Computed values

Formula & Space group & Case & Theory & Remark & net spin moment [μ_B/atom] & experimental value \\
\hline
Ba2PbOsO6 & Fm-3m & at 3 GPa & r²SCAN & - & 0.21 & - \\
NiCoO2 & R-3m & (11-20) biaxial strain, ε = -1.2% & GGA-PBE & - & 0.25 & - \\
TiBr2 & Fm-3m & - & GGA-PBEsol & - & 0.67 & - \\
Hf2RuTiO8 & C222 & - & LDA & - & 0.16 & - \\
FePt3 & P4/mmm & (001) biaxial strain, ε = +3.6% & r²SCAN & - & 0.00 & unstrained FePt3 (disordered, Fm-3m): saturation moment per atom = 1 μB (disordered by plastic deformation, 24.9 at.% Fe) \\
LiFeNb2O6 & Pmm2 & at 8 GPa & HSE06 & - & 0.31 & - \\
HfMn6Ga6 & P6/mmm & on the lattice of HfMn6Sn6 & r²SCAN & - & 1.57 & - \\
BiMn & P63/mmc & +2.4% (0001) biaxial strain, out-of-plane dimension fixed & LDA & - & 1.67 & unstrained BiMn (low-temperature phase (LTP), P63/mmc): saturation moment per atom = 1.9 μB (low temperature, approximate, magnetometer) \\
FeBiO3 & R3c & -1.5% (0001) biaxial strain, out-of-plane dimension fixed & LDA & not the ground state & 0.59 & FeBiO3 (perovskite): saturation moment per atom = 0.01 μB (in a saturating field, 5 K, weak ferromagnetism of canted antiferromagnet, epitaxial film, SQUID magnetometry) \\
AuBe5-type Ni5Zr & F-43m & (111) biaxial strain, ε = +2.4% & PW91 & - & 0.10 & - \\
AuIr2Mn & Pmm2 & - & LDA (VWN) & not the ground state & 0.77 & - \\
rhombohedral FeLaO3 & R-3c & antiferromagnetic order between adjacent (0001) planes & LDA & - & 0.00 & FeLaO3 (orthorhombic perovskite, Pnma): saturation moment per atom = 0.0088 μB (single crystal, in a saturating field, weak ferromagnetic moment of canted antiferromagnet, bulk) \\
AlMn3C & Pm-3m & antiferromagnetic order between adjacent (111) planes & GGA-PBE & - & 0.00 & AlMn3C (Pm-3m): saturation moment per atom = 0.726 μB (powder, 77 K, Faraday balance) \\
AlVC2 & P3m1 & - & GGA-PBEsol & - & 0.02 & - \\
CuIn2GeO6 & P-6m2 & +1.2% biaxial strain in the (0001) plane & r²SCAN & - & 0.12 & - \\
MnInO3 & P63/mmc & - & PBE+U & not the ground state & 0.80 & - \\
Sn2Co3Mn3 & P-4m2 & (001) biaxial strain, ε = -1.6% & WC & - & 1.44 & - \\
Ca3VO4 & Pm-3m & - & HSEsol & - & 0.00 & - \\
TiCrLiO4 & Imma & (010) biaxial strain, ε = +1.6% & GGA-PBEsol & - & 0.00 & - \\
CoFeMn & I4mm & +2.25% shear deformation between [100] and [001] & GGA-PBE & doubtful & 0.46 & - \\
Mn3Fe3Cd2 & P-6m2 & - & r²SCAN & - & 2.18 & - \\
SbVS4 & P63/mmc & magnetic ordering: ferromagnetic & PBE+D3(BJ) & - & 0.15 & - \\
CeRbOSe & Pmm2 & (001) biaxial strain, ε = +3.6% & GGA-PBEsol & - & 0.25 & - \\
NiMgK2F6 & Fm-3m & under 5 GPa pressure & AM05 & - & 0.20 & - \\
V2AgLiF8 & Cmcm & - & r²SCAN & - & 0.33 & - \\
PdPtFeMn & Pmmm & lattice parameters set to MnFePtNi values & TPSS & - & 1.41 & - \\
NaLiNi2O3 & P212121 & - & r²SCAN & - & 0.00 & - \\
CoRh & P-6m2 & +1.5% (11-20) biaxial strain, out-of-plane dimension fixed & GGA-PBEsol & - & 1.23 & - \\
Ni2SrO4 & Pnma & - & r²SCAN & - & 0.29 & - \\
NiCuAgPt & Pmmm & - & GGA-PBE & doubtful & 0.07 & - \\
CuNi2Co2 & R3m & - & GGA-PBEsol & - & 0.84 & - \\
Au2Mn & I4/mmm & - & optB86b-vdW & - & 1.33 & saturation moment per atom = 1.16 μB (tetragonal, in a saturating field, field-induced ferromagnetic state, extrapolated to infinite field and 0 K, magnetization) \\